Relaxed structures from a DFT study of interstitial Ta in MoS2 (P63/mmc)

They can include metastable forms and reference structures, such as a clean host or a free molecule. Learned potentials proposed many of the starting structures, and made any amorphous part.

A periodic cell (Mo18S36Ta, charge +1, atomic moments summing to 1.7 μB), relaxed in r2SCAN+rVV10 with forces of up to 0.14 eV/Å left:
55
Lattice="9.5196 0 0 4.7598 8.2442 0 0 0 12.4361" pbc="T T T"
Ta 9.486 0.15 0.52
S 1.889 1.001 1.359
S 4.741 6.274 1.457
S 7.703 1.024 1.586
S 9.494 3.673 1.62
S 7.947 6.405 1.591
S 11.055 6.425 1.61
S 4.738 0.971 1.667
S 3.172 3.684 1.651
S 6.302 3.691 1.652
Mo 9.431 1.781 3.117
Mo 6.312 7.364 3.057
Mo 12.644 7.383 3.131
Mo 3.158 1.878 3.231
Mo 4.726 4.58 3.229
Mo 7.902 4.591 3.178
Mo 11.089 4.593 3.168
Mo 9.486 7.348 3.171
Mo 6.261 1.894 3.257
S 1.507 0.907 4.654
S 7.895 0.938 4.726
S 9.504 3.649 4.695
S 11.095 6.438 4.704
S 4.749 6.499 4.665
S 7.873 6.451 4.681
S 4.705 0.912 4.789
S 3.125 3.707 4.773
S 6.329 3.73 4.786
S 3.17 1.831 7.793
S 6.339 1.833 7.795
S 9.523 1.845 7.818
S 4.757 4.571 7.792
S 7.949 4.584 7.818
S 11.088 4.592 7.823
S 6.361 7.32 7.8
S 9.526 7.307 7.818
S 12.677 7.32 7.809
Mo 1.601 0.909 9.348
Mo 7.924 0.92 9.345
Mo 4.767 6.405 9.337
Mo 4.762 0.913 9.352
Mo 3.168 3.669 9.352
Mo 6.352 3.666 9.355
Mo 9.524 3.678 9.39
Mo 7.942 6.412 9.376
Mo 11.107 6.413 9.391
S 3.182 1.835 10.898
S 6.338 1.832 10.904
S 9.517 1.78 10.925
S 4.759 4.573 10.899
S 7.92 4.576 10.932
S 11.114 4.576 10.937
S 6.317 7.325 10.917
S 9.516 7.335 10.932
S 12.741 7.347 10.928

A periodic cell (Mo18S36Ta, charge -1, atomic moments summing to 1.6 μB), relaxed in r2SCAN+rVV10 with forces of up to 0.18 eV/Å left:
55
Lattice="9.5196 0 0 4.7598 8.2442 0 0 0 12.4361" pbc="T T T"
Ta 3.001 1.294 0.565
S 0.974 0.75 1.296
S 3.178 3.518 1.53
S 6.374 3.678 1.635
S 9.522 3.691 1.619
S 4.727 6.365 1.624
S 11.141 6.402 1.628
S 7.97 6.499 1.577
S 4.963 0.896 1.675
S 7.862 0.964 1.689
Mo 6.323 7.376 3.098
Mo 9.469 1.872 3.204
Mo 4.776 4.552 3.187
Mo 7.945 4.639 3.163
Mo 11.121 4.558 3.168
Mo 9.578 7.327 3.207
Mo 12.689 7.325 3.192
Mo 3.312 1.835 3.283
Mo 6.379 1.906 3.29
S 1.618 0.952 4.662
S 9.527 3.717 4.727
S 4.809 6.44 4.697
S 11.137 6.383 4.739
S 7.917 6.483 4.695
S 4.837 0.896 4.827
S 7.97 0.913 4.792
S 3.188 3.702 4.753
S 6.391 3.77 4.772
S 3.171 1.845 7.695
S 6.372 1.85 7.685
S 9.515 1.836 7.698
S 4.782 4.607 7.694
S 7.936 4.588 7.712
S 11.087 4.598 7.692
S 6.348 7.327 7.706
S 9.52 7.308 7.694
S 12.691 7.324 7.714
Mo 1.574 0.918 9.248
Mo 4.797 0.91 9.207
Mo 3.176 3.721 9.221
Mo 7.937 0.924 9.259
Mo 6.354 3.674 9.259
Mo 9.53 3.668 9.262
Mo 4.775 6.426 9.268
Mo 7.937 6.428 9.269
Mo 11.101 6.414 9.262
S 3.197 1.884 10.746
S 6.336 1.828 10.804
S 9.52 1.832 10.811
S 4.756 4.587 10.809
S 7.936 4.579 10.818
S 11.112 4.58 10.819
S 6.367 7.349 10.837
S 12.687 7.33 10.819
S 9.51 7.358 10.821

A periodic cell (Mo18S36Ta, atomic moments summing to 0.8 μB), relaxed in r2SCAN+rVV10 with forces of up to 0.17 eV/Å left:
55
Lattice="9.5196 0 0 4.7598 8.2442 0 0 0 12.4361" pbc="T T T"
Ta 2.976 1.314 0.6
S 0.936 0.759 1.294
S 3.178 3.53 1.535
S 6.372 3.676 1.622
S 9.516 3.687 1.606
S 4.735 6.363 1.616
S 11.143 6.404 1.616
S 7.981 6.487 1.569
S 4.963 0.887 1.653
S 7.844 0.963 1.674
Mo 7.945 4.635 3.146
Mo 11.116 4.556 3.147
Mo 6.336 7.367 3.085
Mo 9.457 1.867 3.182
Mo 4.792 4.551 3.181
Mo 9.582 7.325 3.197
Mo 12.691 7.325 3.182
Mo 3.332 1.847 3.266
Mo 6.369 1.908 3.28
S 1.624 0.955 4.633
S 3.189 3.71 4.741
S 9.53 3.716 4.714
S 4.817 6.442 4.688
S 11.142 6.382 4.727
S 7.923 6.477 4.685
S 4.835 0.891 4.823
S 7.965 0.92 4.779
S 6.396 3.768 4.769
S 3.169 1.845 7.711
S 6.366 1.843 7.695
S 9.522 1.833 7.712
S 4.784 4.61 7.704
S 7.935 4.585 7.718
S 11.086 4.597 7.7
S 6.349 7.334 7.727
S 9.52 7.313 7.702
S 12.693 7.323 7.723
Mo 4.792 0.912 9.226
Mo 3.177 3.723 9.233
Mo 1.58 0.926 9.271
Mo 7.938 0.923 9.266
Mo 6.354 3.669 9.266
Mo 9.527 3.668 9.27
Mo 4.772 6.426 9.284
Mo 7.943 6.421 9.277
Mo 11.102 6.417 9.271
S 6.34 1.824 10.812
S 9.511 1.837 10.819
S 3.205 1.897 10.76
S 4.758 4.584 10.817
S 7.935 4.575 10.827
S 11.109 4.582 10.826
S 6.368 7.334 10.841
S 9.514 7.349 10.826
S 12.686 7.33 10.827

A periodic cell (Mo18S36Ta, charge +1, net moment 2 μB), relaxed in HSE06:
55
Lattice="9.5196 0 0 4.7598 8.2442 0 0 0 12.4361" pbc="T T T"
Ta 9.518 0.004 0.021
S 4.754 0.919 1.629
S 3.169 3.663 1.629
S 6.356 3.672 1.622
S 9.524 3.683 1.624
S 7.944 6.415 1.63
S 11.11 6.42 1.641
S 1.543 0.897 1.71
S 7.955 0.92 1.693
S 4.769 6.427 1.688
Mo 3.179 1.838 3.157
Mo 6.325 1.845 3.156
Mo 9.492 1.925 3.234
Mo 4.758 4.557 3.155
Mo 7.951 4.593 3.17
Mo 11.097 4.586 3.17
Mo 6.393 7.262 3.232
Mo 9.518 7.326 3.171
Mo 12.663 7.304 3.214
S 1.588 0.921 4.713
S 4.757 0.931 4.697
S 7.907 0.925 4.72
S 3.179 3.658 4.694
S 6.346 3.666 4.692
S 9.523 3.721 4.744
S 4.751 6.381 4.721
S 7.974 6.396 4.74
S 11.089 6.407 4.723
S 3.196 1.841 7.701
S 6.32 1.843 7.698
S 9.521 1.86 7.7
S 4.759 4.545 7.697
S 7.941 4.582 7.738
S 11.096 4.582 7.736
S 6.374 7.311 7.7
S 9.517 7.313 7.735
S 12.666 7.309 7.699
Mo 1.611 0.929 9.201
Mo 7.911 0.934 9.195
Mo 4.766 6.378 9.193
Mo 4.764 0.916 9.257
Mo 3.179 3.663 9.257
Mo 6.345 3.661 9.258
Mo 9.521 3.678 9.28
Mo 7.948 6.403 9.28
Mo 11.096 6.405 9.279
S 9.514 1.795 10.744
S 6.31 7.336 10.744
S 12.729 7.341 10.736
S 3.167 1.824 10.783
S 6.352 1.825 10.785
S 4.759 4.583 10.784
S 7.926 4.572 10.813
S 11.11 4.574 10.806
S 9.519 7.329 10.806

A periodic cell (Mo18S36Ta, net moment 1 μB), relaxed in HSE06 with forces of up to 0.21 eV/Å left:
55
Lattice="9.5196 0 0 4.7598 8.2442 0 0 0 12.4361" pbc="T T T"
Ta 9.513 0.166 0.584
S 1.893 1.018 1.408
S 4.714 6.261 1.405
S 7.685 1.02 1.562
S 9.495 3.65 1.647
S 7.933 6.41 1.619
S 11.044 6.416 1.636
S 4.74 0.969 1.698
S 3.186 3.691 1.684
S 6.288 3.686 1.676
Mo 9.459 1.744 3.118
Mo 6.305 7.413 3.059
Mo 12.641 7.391 3.113
Mo 3.168 1.887 3.246
Mo 4.742 4.586 3.243
Mo 7.888 4.573 3.179
Mo 11.087 4.584 3.169
Mo 9.478 7.34 3.174
Mo 6.262 1.898 3.266
S 4.748 6.517 4.633
S 1.526 0.917 4.665
S 7.898 0.931 4.7
S 9.496 3.631 4.667
S 7.852 6.442 4.652
S 11.094 6.434 4.676
S 4.712 0.902 4.779
S 3.128 3.72 4.761
S 6.33 3.725 4.774
S 3.175 1.835 7.809
S 6.339 1.838 7.805
S 9.526 1.845 7.837
S 4.761 4.575 7.807
S 7.957 4.588 7.843
S 11.085 4.587 7.846
S 6.362 7.324 7.818
S 9.523 7.308 7.835
S 12.675 7.316 7.813
Mo 1.603 0.91 9.35
Mo 4.765 0.917 9.347
Mo 7.921 0.912 9.331
Mo 3.173 3.672 9.349
Mo 6.356 3.669 9.349
Mo 4.763 6.413 9.332
Mo 9.524 3.668 9.399
Mo 7.937 6.416 9.377
Mo 11.111 6.415 9.386
S 9.509 1.742 10.917
S 3.185 1.837 10.877
S 6.343 1.832 10.875
S 4.762 4.578 10.872
S 7.922 4.578 10.911
S 11.117 4.578 10.914
S 6.303 7.338 10.908
S 9.518 7.338 10.907
S 12.743 7.356 10.901

A periodic cell (Mo18S36Ta, charge -1), relaxed in HSE06 with forces of up to 0.12 eV/Å left:
55
Lattice="9.5196 0 0 4.7598 8.2442 0 0 0 12.4361" pbc="T T T"
S 1.577 0.925 1.583
S 4.737 0.94 1.593
S 7.917 0.917 1.582
S 3.167 3.653 1.585
S 6.319 3.67 1.576
S 9.499 3.673 1.574
S 4.745 6.404 1.573
S 7.92 6.419 1.555
S 11.087 6.418 1.568
Mo 3.149 1.835 3.139
Mo 6.333 1.847 3.101
Mo 9.506 1.835 3.11
Mo 4.739 4.576 3.117
Mo 7.911 4.595 3.104
Mo 11.095 4.575 3.103
Mo 6.338 7.317 3.094
Mo 9.492 7.324 3.1
Mo 12.681 7.312 3.106
S 4.757 0.918 4.649
S 9.5 3.682 4.632
S 4.755 6.436 4.645
S 7.926 6.415 4.63
S 11.075 6.41 4.625
S 1.527 0.884 4.667
S 8.011 0.854 4.725
S 3.155 3.675 4.657
S 6.343 3.675 4.653
Ta 9.468 0.097 6.784
S 12.494 7.09 7.529
S 6.518 7.186 7.519
S 3.163 1.885 7.842
S 6.368 1.864 7.846
S 9.533 2.096 7.796
S 4.75 4.569 7.809
S 11.074 4.633 7.881
S 7.932 4.653 7.87
S 9.495 7.346 7.853
Mo 4.712 6.489 9.231
Mo 4.761 0.942 9.348
Mo 1.499 1.04 9.34
Mo 8.038 1 9.337
Mo 3.169 3.713 9.371
Mo 6.359 3.712 9.374
Mo 7.935 6.462 9.419
Mo 11.073 6.468 9.406
Mo 9.497 3.797 9.454
S 4.759 4.675 10.843
S 6.247 7.408 10.805
S 12.733 7.402 10.827
S 6.362 1.849 10.868
S 3.158 1.854 10.871
S 9.509 1.931 10.928
S 9.502 7.409 10.93
S 7.874 4.659 10.959
S 11.139 4.651 10.958

A periodic cell (Mo18S36Ta, charge -2, net moment 1 μB), relaxed in HSE06 with forces of up to 0.12 eV/Å left:
55
Lattice="9.5196 0 0 4.7598 8.2442 0 0 0 12.4361" pbc="T T T"
Ta 3.001 1.43 0.623
S 0.979 0.755 1.3
S 3.16 3.581 1.532
S 9.501 3.685 1.629
S 4.728 6.357 1.632
S 11.145 6.404 1.625
S 7.968 6.467 1.601
S 4.955 0.883 1.662
S 7.849 0.954 1.695
S 6.345 3.666 1.654
Mo 7.93 4.621 3.15
Mo 6.326 7.359 3.085
Mo 9.451 1.866 3.18
Mo 4.774 4.569 3.199
Mo 11.092 4.572 3.153
Mo 9.585 7.314 3.19
Mo 12.695 7.317 3.18
Mo 3.391 1.86 3.289
Mo 6.372 1.882 3.285
S 1.643 0.967 4.596
S 3.17 3.716 4.729
S 9.514 3.707 4.691
S 11.139 6.384 4.71
S 4.812 6.451 4.679
S 7.923 6.47 4.657
S 4.86 0.852 4.816
S 7.975 0.909 4.759
S 6.387 3.751 4.751
S 9.507 1.848 7.723
S 3.166 1.855 7.736
S 6.37 1.853 7.721
S 4.795 4.611 7.728
S 7.935 4.589 7.741
S 11.08 4.6 7.729
S 6.347 7.305 7.719
S 9.52 7.302 7.727
S 12.698 7.322 7.745
Mo 1.555 0.877 9.231
Mo 4.805 0.9 9.219
Mo 3.193 3.754 9.236
Mo 7.937 0.917 9.263
Mo 6.367 3.68 9.275
Mo 9.513 3.682 9.272
Mo 4.776 6.425 9.282
Mo 7.937 6.413 9.277
Mo 11.107 6.418 9.271
S 6.34 1.822 10.789
S 9.521 1.831 10.779
S 3.184 1.86 10.76
S 4.769 4.59 10.805
S 7.94 4.585 10.815
S 11.108 4.586 10.799
S 6.369 7.343 10.821
S 9.52 7.349 10.796
S 12.692 7.331 10.805

A periodic cell (Mo18S36Ta, charge -3, net moment 2 μB), relaxed in HSE06 with forces of up to 0.22 eV/Å left:
55
Lattice="9.5196 0 0 4.7598 8.2442 0 0 0 12.4361" pbc="T T T"
Ta 3.015 1.442 0.652
S 0.999 0.761 1.295
S 3.133 3.63 1.491
S 4.993 0.84 1.608
S 9.482 3.68 1.618
S 4.728 6.37 1.611
S 7.953 6.447 1.588
S 11.151 6.406 1.606
S 7.857 0.947 1.686
S 6.314 3.656 1.651
Mo 7.912 4.607 3.141
Mo 11.077 4.581 3.134
Mo 6.333 7.358 3.078
Mo 9.462 1.865 3.168
Mo 4.728 4.603 3.18
Mo 9.579 7.298 3.168
Mo 12.706 7.32 3.175
Mo 6.363 1.835 3.274
Mo 3.477 1.916 3.261
S 1.699 0.994 4.543
S 7.918 6.456 4.644
S 7.985 0.907 4.749
S 3.15 3.73 4.716
S 6.356 3.734 4.726
S 9.502 3.703 4.677
S 11.13 6.387 4.698
S 4.818 6.464 4.677
S 4.857 0.821 4.805
S 6.361 1.85 7.741
S 4.802 4.613 7.731
S 7.935 4.583 7.75
S 11.078 4.612 7.741
S 6.352 7.298 7.726
S 9.511 7.298 7.727
S 9.536 1.841 7.752
S 3.161 1.863 7.779
S 12.697 7.327 7.758
Mo 4.793 0.862 9.239
Mo 1.571 0.83 9.274
Mo 7.942 0.917 9.274
Mo 6.36 3.694 9.284
Mo 9.519 3.699 9.287
Mo 3.195 3.8 9.253
Mo 4.787 6.416 9.293
Mo 7.93 6.406 9.291
Mo 11.091 6.422 9.284
S 6.339 1.821 10.792
S 9.526 1.836 10.795
S 3.18 1.895 10.751
S 4.781 4.599 10.827
S 7.935 4.58 10.83
S 11.096 4.606 10.82
S 9.506 7.335 10.829
S 12.692 7.336 10.813
S 6.369 7.302 10.859

A periodic cell (Mo18S36Ta, charge +5), relaxed in HSE06:
55
Lattice="9.5196 0 0 4.7598 8.2442 0 0 0 12.4361" pbc="T T T"
Ta 9.517 0.008 0.007
S 4.757 0.917 1.541
S 1.653 0.953 1.486
S 7.861 0.962 1.474
S 3.169 3.668 1.537
S 6.352 3.672 1.523
S 9.524 3.707 1.53
S 4.764 6.337 1.477
S 7.966 6.403 1.533
S 11.077 6.401 1.536
Mo 9.513 1.844 3.011
Mo 6.353 7.319 3.018
Mo 12.682 7.325 3.017
Mo 3.184 1.842 3.059
Mo 6.327 1.846 3.054
Mo 4.76 4.557 3.054
Mo 7.925 4.578 3.07
Mo 11.107 4.579 3.076
Mo 9.517 7.333 3.079
S 1.57 0.913 4.56
S 4.763 0.935 4.612
S 7.945 0.916 4.56
S 9.517 3.643 4.592
S 3.185 3.665 4.613
S 6.338 3.662 4.611
S 4.761 6.426 4.562
S 7.911 6.424 4.597
S 11.133 6.431 4.598
S 3.147 1.813 7.831
S 6.369 1.819 7.833
S 4.763 4.598 7.834
S 7.942 4.584 7.82
S 11.092 4.58 7.818
S 9.515 7.308 7.819
S 9.518 1.819 7.869
S 6.336 7.328 7.867
S 12.706 7.332 7.868
Mo 1.597 0.919 9.411
Mo 4.762 0.91 9.351
Mo 7.926 0.924 9.412
Mo 3.172 3.665 9.352
Mo 6.355 3.666 9.358
Mo 9.519 3.687 9.377
Mo 4.766 6.398 9.41
Mo 7.951 6.399 9.377
Mo 11.096 6.402 9.372
S 3.201 1.843 10.892
S 6.312 1.842 10.896
S 4.756 4.54 10.897
S 7.925 4.573 10.907
S 11.111 4.576 10.893
S 9.521 7.327 10.89
S 12.637 7.289 10.944
S 9.517 1.906 10.954
S 6.405 7.284 10.954

A periodic cell (Mo18S36Ta, charge +1), relaxed in HSE06 with forces of up to 0.12 eV/Å left:
55
Lattice="9.5196 0 0 4.7598 8.2442 0 0 0 12.4361" pbc="T T T"
Ta 9.58 0.192 0.541
S 1.94 1.024 1.394
S 4.635 6.3 1.437
S 7.716 0.984 1.583
S 9.494 3.651 1.635
S 7.926 6.407 1.611
S 11.018 6.408 1.622
S 4.741 0.969 1.689
S 3.187 3.7 1.679
S 6.289 3.685 1.655
Mo 6.299 7.427 3.04
Mo 9.463 1.743 3.1
Mo 12.614 7.357 3.104
Mo 3.177 1.896 3.242
Mo 6.272 1.892 3.232
Mo 4.758 4.591 3.226
Mo 7.879 4.563 3.168
Mo 11.083 4.593 3.162
Mo 9.472 7.343 3.168
S 7.837 6.439 4.637
S 4.756 6.516 4.625
S 1.53 0.924 4.654
S 7.903 0.924 4.682
S 9.496 3.624 4.652
S 11.077 6.434 4.682
S 4.726 0.913 4.77
S 3.141 3.734 4.75
S 6.326 3.705 4.759
S 3.169 1.831 7.822
S 6.336 1.838 7.811
S 4.762 4.573 7.816
S 6.365 7.327 7.84
S 9.518 7.306 7.848
S 12.674 7.311 7.82
S 9.529 1.847 7.85
S 7.959 4.592 7.856
S 11.085 4.582 7.854
Mo 7.918 0.91 9.333
Mo 4.761 6.41 9.342
Mo 1.602 0.915 9.372
Mo 4.763 0.917 9.356
Mo 3.174 3.669 9.358
Mo 6.356 3.667 9.36
Mo 9.524 3.671 9.414
Mo 7.939 6.415 9.399
Mo 11.11 6.411 9.395
S 3.191 1.839 10.888
S 6.344 1.828 10.884
S 9.489 1.755 10.92
S 4.763 4.578 10.884
S 7.918 4.575 10.924
S 11.121 4.577 10.922
S 6.296 7.333 10.925
S 9.523 7.339 10.916
S 12.733 7.352 10.898

A periodic cell (Mo18S36Ta, charge +1, net moment 4 μB), relaxed in HSE06:
55
Lattice="9.5196 0 0 4.7598 8.2442 0 0 0 12.4361" pbc="T T T"
S 4.767 0.925 1.642
S 3.175 3.669 1.638
S 6.347 3.667 1.637
S 1.57 0.907 1.693
S 7.944 0.914 1.677
S 9.519 3.668 1.651
S 4.764 6.437 1.687
S 7.933 6.418 1.652
S 11.105 6.417 1.654
Mo 3.184 1.841 3.168
Mo 6.334 1.841 3.191
Mo 9.511 1.855 3.226
Mo 4.755 4.567 3.174
Mo 7.93 4.585 3.18
Mo 11.106 4.575 3.179
Mo 6.369 7.311 3.233
Mo 9.512 7.331 3.183
Mo 12.675 7.324 3.225
S 1.606 0.93 4.732
S 4.757 0.929 4.713
S 7.918 0.928 4.745
S 3.179 3.663 4.711
S 6.335 3.667 4.713
S 9.519 3.688 4.728
S 4.758 6.396 4.737
S 7.954 6.403 4.735
S 11.088 6.405 4.728
S 3.191 1.839 7.702
S 6.325 1.841 7.694
S 9.52 1.848 7.693
S 4.76 4.556 7.702
S 7.944 4.577 7.716
S 11.1 4.581 7.719
S 6.361 7.316 7.684
S 9.522 7.315 7.716
S 12.673 7.313 7.698
Mo 1.604 0.92 9.204
Mo 4.767 0.913 9.247
Mo 7.91 0.933 9.197
Mo 6.349 3.659 9.249
Mo 4.768 6.389 9.204
Mo 7.944 6.403 9.238
Mo 3.173 3.669 9.251
Mo 9.524 3.678 9.255
Mo 11.095 6.403 9.261
S 9.515 1.808 10.742
S 12.708 7.337 10.736
S 3.174 1.827 10.775
S 6.345 1.826 10.777
S 4.76 4.576 10.778
S 7.932 4.577 10.793
S 11.104 4.575 10.791
S 6.335 7.33 10.754
S 9.512 7.319 10.787
Ta 9.517 0.002 12.432

A periodic cell (Mo18S36Ta, charge -1), relaxed in HSE06 with forces of up to 0.29 eV/Å left:
55
Lattice="9.5196 0 0 4.7598 8.2442 0 0 0 12.4361" pbc="T T T"
S 1.584 0.928 1.564
S 4.745 0.94 1.589
S 7.907 0.921 1.578
S 3.18 3.649 1.583
S 6.316 3.653 1.586
S 9.505 3.678 1.556
S 4.747 6.407 1.563
S 7.925 6.414 1.557
S 11.09 6.412 1.559
Mo 3.151 1.828 3.134
Mo 6.327 1.832 3.135
Mo 9.508 1.845 3.084
Mo 4.743 4.586 3.118
Mo 7.912 4.572 3.096
Mo 11.093 4.568 3.096
Mo 6.332 7.33 3.085
Mo 9.502 7.34 3.097
Mo 12.68 7.32 3.095
S 9.506 3.67 4.628
S 7.928 6.409 4.617
S 11.083 6.406 4.62
S 1.501 0.883 4.674
S 4.746 0.912 4.666
S 8.004 0.879 4.681
S 3.159 3.672 4.657
S 6.333 3.673 4.655
S 4.757 6.455 4.654
Ta 9.454 0.099 6.805
S 12.462 7.114 7.522
S 6.518 7.183 7.529
S 9.53 2.099 7.783
S 4.75 4.587 7.816
S 3.159 1.88 7.851
S 6.364 1.866 7.853
S 7.935 4.65 7.868
S 11.069 4.627 7.88
S 9.502 7.343 7.862
Mo 4.725 6.516 9.234
Mo 1.496 1.021 9.344
Mo 8.031 0.988 9.342
Mo 4.764 0.942 9.356
Mo 3.164 3.716 9.375
Mo 6.365 3.721 9.379
Mo 7.943 6.457 9.422
Mo 11.08 6.458 9.415
Mo 9.495 3.79 9.453
S 4.757 4.684 10.841
S 6.26 7.405 10.818
S 12.738 7.401 10.837
S 3.155 1.853 10.872
S 6.362 1.855 10.874
S 9.507 1.92 10.928
S 9.51 7.404 10.938
S 11.138 4.642 10.963
S 7.881 4.658 10.963

A periodic cell (Mo18S36Ta, charge -2, net moment 3 μB), relaxed in HSE06 with forces of up to 0.14 eV/Å left:
55
Lattice="9.5196 0 0 4.7598 8.2442 0 0 0 12.4361" pbc="T T T"
Ta 2.996 1.365 0.587
S 0.982 0.75 1.305
S 3.162 3.559 1.503
S 9.508 3.69 1.629
S 4.722 6.357 1.628
S 11.142 6.4 1.635
S 7.967 6.477 1.604
S 4.95 0.895 1.678
S 7.858 0.959 1.699
S 6.359 3.671 1.65
Mo 6.314 7.361 3.086
Mo 9.458 1.874 3.188
Mo 4.773 4.564 3.187
Mo 7.936 4.63 3.154
Mo 11.106 4.563 3.16
Mo 9.581 7.319 3.195
Mo 12.692 7.317 3.18
Mo 3.354 1.847 3.278
Mo 6.386 1.894 3.284
S 1.632 0.96 4.608
S 3.181 3.707 4.724
S 9.521 3.714 4.696
S 6.387 3.76 4.746
S 4.806 6.443 4.675
S 11.139 6.381 4.709
S 7.92 6.478 4.662
S 4.856 0.874 4.803
S 7.977 0.908 4.763
S 9.518 1.846 7.733
S 3.156 1.861 7.744
S 6.369 1.85 7.721
S 4.799 4.614 7.722
S 7.936 4.588 7.74
S 11.079 4.607 7.729
S 6.347 7.298 7.718
S 9.517 7.308 7.727
S 12.7 7.323 7.748
Mo 1.563 0.851 9.249
Mo 4.796 0.905 9.218
Mo 3.2 3.772 9.236
Mo 7.938 0.919 9.265
Mo 6.363 3.679 9.274
Mo 9.517 3.689 9.273
Mo 4.782 6.419 9.283
Mo 7.933 6.412 9.277
Mo 11.104 6.424 9.274
S 3.184 1.885 10.741
S 6.338 1.821 10.787
S 9.522 1.833 10.781
S 4.776 4.592 10.812
S 7.939 4.582 10.813
S 11.105 4.594 10.801
S 6.369 7.32 10.835
S 12.695 7.332 10.805
S 9.512 7.355 10.799

A periodic cell (Mo18S36Ta, net moment 3 μB), relaxed in HSE06:
55
Lattice="9.5196 0 0 4.7598 8.2442 0 0 0 12.4361" pbc="T T T"
S 4.762 0.923 1.63
S 3.175 3.663 1.63
S 6.343 3.665 1.628
S 9.521 3.674 1.631
S 7.939 6.415 1.632
S 11.104 6.418 1.638
S 1.547 0.904 1.688
S 7.964 0.926 1.674
S 4.773 6.432 1.67
Mo 3.178 1.833 3.156
Mo 6.334 1.832 3.173
Mo 9.506 1.896 3.234
Mo 4.75 4.566 3.169
Mo 7.94 4.588 3.169
Mo 11.102 4.579 3.168
Mo 6.379 7.288 3.226
Mo 9.511 7.333 3.171
Mo 12.677 7.317 3.209
S 1.597 0.923 4.723
S 4.756 0.928 4.702
S 7.918 0.923 4.734
S 3.174 3.657 4.7
S 6.337 3.662 4.699
S 9.521 3.71 4.734
S 4.755 6.394 4.728
S 7.962 6.401 4.732
S 11.091 6.409 4.715
S 3.188 1.835 7.715
S 6.317 1.843 7.696
S 9.524 1.851 7.702
S 4.758 4.534 7.696
S 7.943 4.583 7.731
S 11.106 4.587 7.729
S 6.361 7.322 7.696
S 9.522 7.316 7.727
S 12.682 7.321 7.706
Mo 1.602 0.927 9.221
Mo 7.899 0.957 9.203
Mo 4.774 6.348 9.196
Mo 4.769 0.911 9.259
Mo 3.177 3.666 9.261
Mo 6.339 3.655 9.26
Mo 9.529 3.678 9.261
Mo 7.945 6.412 9.257
Mo 11.1 6.411 9.273
S 12.731 7.339 10.74
S 3.176 1.826 10.792
S 6.341 1.828 10.797
S 9.507 1.813 10.758
S 4.758 4.57 10.799
S 7.936 4.579 10.802
S 11.104 4.581 10.799
S 6.314 7.319 10.758
S 9.517 7.321 10.8
Ta 9.51 0 12.432

A periodic cell (Mo18S36Ta, charge +4, net moment 1 μB), relaxed in DD-RSH-CAM:
55
Lattice="9.5196 0 0 4.7598 8.2442 0 0 0 12.4361" pbc="T T T"
S 7.885 0.96 1.54
S 1.636 0.894 1.592
S 4.748 0.919 1.596
S 3.163 3.672 1.588
S 6.345 3.677 1.58
S 9.518 3.696 1.589
S 4.814 6.383 1.586
S 7.951 6.408 1.609
S 11.082 6.409 1.594
Mo 3.179 1.849 3.118
Mo 6.322 1.847 3.106
Mo 9.514 1.843 3.09
Mo 4.75 4.559 3.112
Mo 7.923 4.576 3.134
Mo 11.103 4.581 3.129
Mo 9.516 7.334 3.139
Mo 12.684 7.327 3.084
Mo 6.37 7.311 3.154
S 7.931 0.922 4.621
S 4.744 6.41 4.648
S 1.581 0.933 4.651
S 4.761 0.941 4.668
S 9.517 3.648 4.657
S 3.176 3.67 4.669
S 6.329 3.659 4.666
S 7.943 6.407 4.688
S 11.13 6.43 4.658
S 6.336 1.837 7.742
S 3.149 1.814 7.771
S 9.535 1.834 7.782
S 4.762 4.596 7.773
S 7.95 4.586 7.763
S 11.103 4.574 7.761
S 6.348 7.322 7.808
S 9.518 7.303 7.762
S 12.697 7.312 7.779
Mo 1.595 0.917 9.345
Mo 4.763 0.91 9.29
Mo 7.909 0.934 9.275
Mo 3.176 3.663 9.3
Mo 6.356 3.668 9.295
Mo 9.529 3.685 9.317
Mo 4.765 6.401 9.339
Mo 7.957 6.398 9.324
Mo 11.1 6.396 9.312
S 3.197 1.835 10.836
S 6.328 1.836 10.821
S 9.466 1.861 10.844
S 4.761 4.548 10.84
S 7.933 4.567 10.849
S 11.116 4.572 10.841
S 9.531 7.326 10.834
S 12.643 7.35 10.837
S 6.393 7.286 10.889
Ta 9.518 -0.001 12.434

A periodic cell (Mo18S36Ta, charge +3, net moment 2 μB), relaxed in DD-RSH-CAM:
55
Lattice="9.5196 0 0 4.7598 8.2442 0 0 0 12.4361" pbc="T T T"
S 1.598 0.923 1.642
S 4.756 0.917 1.609
S 7.918 0.953 1.613
S 3.168 3.668 1.606
S 6.35 3.671 1.599
S 9.518 3.679 1.617
S 4.784 6.388 1.618
S 7.941 6.411 1.621
S 11.098 6.413 1.614
Mo 3.184 1.842 3.136
Mo 6.325 1.843 3.133
Mo 4.755 4.559 3.132
Mo 11.104 4.58 3.147
Mo 9.517 7.33 3.149
Mo 12.679 7.323 3.141
Mo 9.514 1.856 3.167
Mo 7.926 4.578 3.151
Mo 6.362 7.314 3.172
S 1.599 0.928 4.685
S 4.761 0.93 4.681
S 7.919 0.923 4.674
S 3.181 3.665 4.681
S 6.332 3.659 4.681
S 9.519 3.675 4.692
S 4.753 6.401 4.676
S 7.941 6.41 4.696
S 11.115 6.421 4.682
S 3.164 1.824 7.747
S 6.338 1.834 7.734
S 4.76 4.57 7.738
S 7.946 4.585 7.749
S 11.098 4.579 7.748
S 9.517 7.314 7.748
S 12.68 7.316 7.745
S 9.526 1.843 7.754
S 6.36 7.321 7.756
Mo 1.601 0.921 9.288
Mo 4.762 0.914 9.28
Mo 7.917 0.93 9.257
Mo 3.175 3.664 9.282
Mo 6.353 3.666 9.279
Mo 9.524 3.685 9.297
Mo 4.766 6.389 9.263
Mo 7.953 6.401 9.297
Mo 11.094 6.402 9.293
S 3.181 1.831 10.815
S 6.338 1.833 10.809
S 9.497 1.855 10.812
S 4.761 4.565 10.812
S 7.929 4.573 10.83
S 11.111 4.577 10.823
S 6.361 7.293 10.817
S 9.523 7.327 10.82
S 12.68 7.321 10.786
Ta 14.276 8.242 12.433
